Simulation summary

[DFT-PBEsol] Hf2N (Pnnm): electron-phonon coupling constant λ = 0.388, electrons' mean free path at 300 K = 5.896 nm
[r2SCAN+SOC] Mg2ZnAl6 (C2/m, monoclinic): volume = 18.1 Å³/atom
[MACE-MPA-0 (machine-learned potential)] MgPb2SSe2 (P-3m1, trigonal): elastic constant C44 = 33.62 GPa, Poisson's ratio (Hill average) = 0.290, longitudinal speed of sound in a polycrystal = 3.552 km/s, transverse speed of sound in a polycrystal = 1.932 km/s, elastic Debye temperature = 216.4 K
[MACE-MPA-0 (machine-learned potential)] MgCd4S2Te3 (R3m, rhombohedral) (remark: without LO-TO splitting): top optical phonon = 319 cm-1
[mBEEF] LaMn2Si2 (I4/mmm, tetragonal): density of states within about 0.2 eV of the Fermi level = 0.639 states/eV per atom, spin polarisation near the Fermi level = -51.18 %, largest spin moment on one atom = 3.790 μB; vs measured: ordered moment 2.4 μB (for Mn, 2 K, neutron diffraction)
[DFT-PBEsol] Rh2CuSi2 (P4/mbm, tetragonal) (remark: doubtful): resistivity from phonons at 300 K (in the basal plane) = 22.91 μΩ cm, resistivity from phonons at 300 K (along c) = 28.88 μΩ cm, electron-phonon coupling constant λ = 0.299
[DFT-PBEsol] Ru2N (Pnnm, orthorhombic), at the lattice parameters of Ru2C: computed band gap = 0.00 eV
[DFT-PBEsol] Sc3PtIn2 (P4/mmm, tetragonal): bulk modulus = 80 GPa
[DFT-r2SCAN] YInGe2O7 (C2), +1% biaxial strain in the (001) plane: volume = 13.5 Å³/atom
[DFT-r2SCAN] Sn3Ge8Pb (P3m1, trigonal), (11-20) plane strained biaxially by -2.25%: energy relative to the unstrained cell = 11.59 meV/atom, mean in-plane stress, positive in tension = -3.071 GPa
[DFT-r2SCAN] BaAgZn2 (R3m): density = 6.090 g/cm³, mean distance to the nearest neighbour = 2.813 Å, lattice constant a = 4.512 Å, lattice constant c = 17.44 Å, mean distance from the Ag site to its 6 nearest neighbours = 2.701 Å
[DFT-PBEsol] Pb3GeSn2 (P3m1): density of states within about 0.2 eV of the Fermi level = 0.205 states/eV per atom, shear modulus (Hill average) = 14.37 GPa, Young's modulus (Hill average) = 38.06 GPa, elastic constant C11 = 57.47 GPa, elastic constant C12 = 25.93 GPa, elastic constant C13 = 24.54 GPa